Computed values

Crystal & Symmetry & System & Theory & Remark & Highest Γ-point phonon frequency [1/cm] & lab value \\
\hline
MgSb₂O₆ & Cmmm, No. 65 & - & PBE & without LO-TO splitting & 749 & - \\
SiC & R-3m & +1.6% uniaxial strain along [11-20], other dimensions held & PBE & without LO-TO splitting & 863 & unstrained SiC (3-layer polytype, F-43m): highest zone-centre phonon 795 cm⁻¹ (Raman) \\
Sr2MgWO6 & I4/m & -2% biaxial strain in the (001) plane & r2SCAN & without LO-TO splitting & 871 & unstrained Sr2MgWO6 (I4/m): highest zone-centre phonon 857 cm⁻¹ (powder, Raman) \\
Cs₂Cd₃N₂Se & P6/mmm, No. 191 & - & MACE-MPA-0 (machine-learned potential) & without LO-TO splitting & 726 & - \\
Mg2Pb & Fm-3m & - & PBE & without LO-TO splitting & 193 & - \\
Ni2MnIn & Fm-3m & - & PBE & without LO-TO splitting & 216 & - \\
SnWO₅ & Amm2, No. 38 & - & PET-OMat-S (machine-learned potential) & without LO-TO splitting & 862 & - \\
ordered In₀.₅Ga₀.₅As₀.₅P₀.₅ & Pmn2₁, No. 31 & - & PET-OMat-S (machine-learned potential) & without LO-TO splitting & 334 & - \\
TiS₂ & P-3m1, No. 164 & - & PBE+D3(BJ) & without LO-TO splitting & 384 & - \\
ordered Ga₀.₇₅Al₀.₂₅As & Amm2, No. 38 & - & GFN1-xTB (tight binding) & without LO-TO splitting & 317 & - \\
ScGaAl2N4 & P3m1 & - & PBE & without LO-TO splitting & 774 & - \\
PtCo₂Si₃ & P4/mmm, No. 123 & - & PBEsol & without LO-TO splitting & 337 & - \\
TiTaAgCu₂ & I4mm, No. 107 & - & EAM (force field) & without LO-TO splitting & 267 & - \\
Hg3S2Se & Imm2 & - & r2SCAN+D3(BJ) & without LO-TO splitting & 276 & - \\
LaCu₂In & Fm-3m, No. 225 & - & LDA & without LO-TO splitting & 158 & - \\
Cs₂AgScF₆ & Fm-3m, No. 225 & - & PBEsol & without LO-TO splitting & 502 & - \\